{"compound": "Cu24Ti4Mo3ReSe32", "space_group": "#121", "method": "r²SCAN", "density [g/cm³]": 5.57, "energy above competing phases [meV/atom]": 7, "cohesive energy [eV/atom]": 3.91, "states at Fermi level [per eV per atom]": 0.11}
{"compound": "AlTi4N3", "space_group": "#194", "method": "r²SCAN", "resistivity at 300 K of a square wire 8 nm wide in r2SCAN [μΩ cm]": 99.6}
{"compound": "Zr2PtAl3 (10-10)", "space_group": "#194", "method": "the study of adsorption in HSE06+D4 (starting from r²SCAN's structures)", "adsorption energy of H by HSE06+D4 [eV]": -1.08, "adsorption energy of S by HSE06+D4 [eV]": -3.42, "adsorption energy of H less that of S by HSE06+D4 [eV]": 2.33}
{"compound": "Ge3TeSe2", "space_group": "P3m1", "method": "HSEsol", "calculated least direct gap [eV]": 0.71, "calculated band gap with spin-orbit coupling [eV]": 0.48, "density [g/cm³]": 5.90}
{"compound": "Cd3Zn12MnSe16 (100)", "space_group": "#217", "method": "r²SCAN", "surface energy [J/m2]": 0.95}
{"compound": "Zr15O29(TeO3)", "space_group": "#1", "method": "PBE0", "net magnetic moment [μB/atom]": 0.00}
{"compound": "Hf3O", "space_group": "R-3c", "system": "(11-23) surface", "method": "r²SCAN", "adsorption energy of whole N2 in r2SCAN [eV]": -3.95}
{"compound": "ScMoO4", "space_group": "#13", "method": "r²SCAN+U", "largest atomic moment [μB]": 0.50, "magnetisation [T]": 0.00, "lead of parallel spins over the best other order [meV per magnetic atom]": -10}
{"compound": "SrGa8Ge3Br32", "space_group": "C2/m", "method": "rev-vdW-DF2", "volume [Å³/atom]": 33.6}
{"compound": "scandium orthotantalate (ScTaO4)", "space_group": "#12", "method": "r²SCAN", "bulk modulus [GPa]": 160}
{"compound": "PrRhI", "space_group": "P-3m1", "method": "r²SCAN+D4", "elongation of the equilibrium shape": 1, "flatness of the equilibrium shape": 9.51, "share of the equilibrium shape on its main form of face [%]": 83, "mean surface energy of the equilibrium shape [J/m²]": 0.22, "sphericity of the equilibrium shape": 0.46}
{"compound": "NaTbP2S6", "space_group": "#2", "method": "HSE06", "remark": "4f levels left out", "calculated band gap [eV]": 3.57}
{"compound": "Y5Zn2", "space_group": "#15", "method": "r²SCAN", "remark": "another defect is cheaper", "energy of the cheapest swap of two unlike atoms [eV]": 1.66}
{"compound": "MgBe2Te3 (100)", "space_group": "#36", "method": "r²SCAN", "ionization energy [eV]": 5.95}
{"compound": "SmAlGe2O7", "space_group": "P21/c", "system": "neutral O vacancy, O-rich", "method": "HSE06", "formation energy [eV]": 3.35}
{"compound": "Al5Ge (131)", "space_group": "#65", "method": "r²SCAN", "work function [eV]": 4.17}
{"compound": "Co7Ni2", "space_group": "#162", "method": "PBEsol", "largest atomic moment [μB]": 1.71, "magnetisation [T]": 1.55, "size of the spin polarisation at Fermi level [%]": 71, "lead of parallel spins over the best other order [meV per magnetic atom]": 83}
{"compound": "half-Heusler MgCuSn", "method": "a learned potential, harmonic, on a structure that the potential relaxed and DFT didn't", "lowest optical phonon at Γ (negative if imaginary) by a learned potential [cm⁻¹]": 163, "highest phonon at Γ without the LO shift by a learned potential [cm⁻¹]": 225, "lowest phonon among the waves that double the cell (negative if imaginary) by a learned potential [cm⁻¹]": 75, "most imaginary phonon (negative, or 0 if there is none) by a learned potential [cm⁻¹]": 0, "top of the phonon spectrum by a learned potential [cm⁻¹]": 240, "mean phonon frequency by a learned potential [cm⁻¹]": 155}
{"compound": "Ag8Zn3Sc4TiF28 (12-1)", "space_group": "#6", "method": "r²SCAN", "surface energy [J/m2]": 0.34}
{"compound": "SrThV2O8", "space_group": "#119", "method": "r²SCAN", "volume [Å³/atom]": 14.8}
{"compound": "YbNiSn", "space_group": "#62", "method": "r²SCAN+rVV10", "volume [Å³/atom]": 19.7, "experiment": "volume = 19.56 Å³/atom (diffraction)"}
{"compound": "Zr4GeC2", "space_group": "#63", "method": "r²SCAN", "surface energy of the lowest termination of the easiest face [J/m²]": 1.78, "work function of the lowest termination of the easiest face [eV]": 3.69}
{"compound": "ScMgB", "space_group": "#164", "method": "r²SCAN+rVV10", "calculated band gap [eV]": 0.00}
{"compound": "Ca2Pd3Cu (10-11)", "space_group": "#166", "method": "r²SCAN+rVV10", "surface energy [J/m2]": 1.36}
{"compound": "CrB-type titanium monoboride", "system": "nonmagnetic calculation", "method": "r²SCAN", "volume [Å³/atom]": 10.6, "experiment": "TiB (Pnma): volume = 10.67 Å³/atom (diffraction)"}
{"compound": "LuMgCrS4", "space_group": "#74", "method": "HSE06", "calculated least direct gap [eV]": 2.59}
{"compound": "ordered BeSnAs0.5P1.5", "space_group": "#5", "system": "F_{i}", "method": "r²SCAN, against HSE06's band edges", "defect's acceptor level, above the valence-band top [eV]": 0.43, "defect's deepest level, from the nearer band edge [eV]": 0.43}
{"compound": "Mg5Ta3N8", "space_group": "R-3m", "method": "PBEsol", "mean surface energy of the equilibrium shape [J/m²]": 1.28, "share of the equilibrium shape on its main form of face [%]": 100, "flatness of the equilibrium shape": 1, "elongation of the equilibrium shape": 1.01, "sphericity of the equilibrium shape": 0.81, "formation energy of a 5 nm particle [eV per atom]": -1.080}
{"compound": "ScZr2Ni2", "space_group": "#12", "method": "r²SCAN", "elongation of the equilibrium shape": 1.03, "flatness of the equilibrium shape": 1.187, "share of the equilibrium shape on its main form of face [%]": 23, "mean surface energy of the equilibrium shape [J/m²]": 1.64, "formation energy of a 5 nm particle [eV per atom]": -0.120, "sphericity of the equilibrium shape": 0.93}
{"compound": "Sr2CuF6", "space_group": "Cmce", "method": "r²SCAN+rVV10", "calculated band gap [eV]": 1.45}
{"compound": "Ca2MgCu2", "space_group": "#15", "method": "r²SCAN+rVV10", "elongation of the equilibrium shape": 1.01, "flatness of the equilibrium shape": 1.03, "share of the equilibrium shape on its main form of face [%]": 15, "mean surface energy of the equilibrium shape [J/m²]": 0.879, "formation energy of a 5 nm particle [eV per atom]": 0.076, "sphericity of the equilibrium shape": 0.96}
{"compound": "Ta3Ru5B2", "space_group": "#127", "system": "temperature: 1600", "method": "PET-MAD corrected by r²SCAN, by classical dynamics at 300 K", "linear thermal expansion at 300 K in dynamics under a potential corrected by DFT [10⁻⁶/K]": 6.8}